First-principles data

When CaGaAlSe2TeS (P1) is calculated with r2SCAN, the theoretical band gap is 2.45 eV.
When Li2InGaSe2Te2 (P1) is calculated with WC, the theoretical band gap is 0.24 eV.
We ran HSE06 on HfNb3O8 (R-3m) (-1% biaxial strain in the (0001) plane) and found that its theoretical band gap is 0.00 eV.
When Ti17O47 (P2/m) is calculated with HSE06, the theoretical band gap is 0.00 eV.
When CdZn4O5 (Immm) (+1.5% uniaxial strain along [010]) is calculated with r2SCAN, the theoretical band gap is 0.86 eV.
When NbCrN (P4/nmm) is calculated with r²SCAN+rVV10, the theoretical band gap is 0.00 eV.
We ran PBEsol+DMFT on CoNi5 (P2/m) and found that its theoretical band gap is 0.00 eV.
We ran r2SCAN on In2GaAl2As5 (I-4m2) (on the lattice of In2GaAl2Sb5) and found that its theoretical band gap is 0.00 eV.
We ran HSE06 on LiAg3 (Pm-3m) and found that its theoretical band gap is 0.00 eV.
We ran rSCAN on Fe6CN2 (P-31m) (at 20 GPa) and found that its theoretical band gap is 0.00 eV.
When Ga7P5As2 (I-4m2) is calculated with HSE06, the theoretical band gap is 2.12 eV.
When NbTe2 (C2/m) is measured, the band gap is 0 eV (a metal, no gap). We ran PBEsol on distorted 1T-niobium ditelluride and found that its theoretical band gap is 0.00 eV.
When Sc2Ti2O7 (Fd-3m) is calculated with HSE06, the theoretical band gap is 3.96 eV.
We ran AM05 on Ru4CuAl5 (P4/mmm) and found that its theoretical band gap is 0.00 eV.
We ran HSE06 on Pb4PtSe2Te3 (I4mm) and found that its theoretical band gap is 0.00 eV.
We ran LDA on Sr4CdS5 (I4/m) and found that its theoretical band gap is 1.95 eV.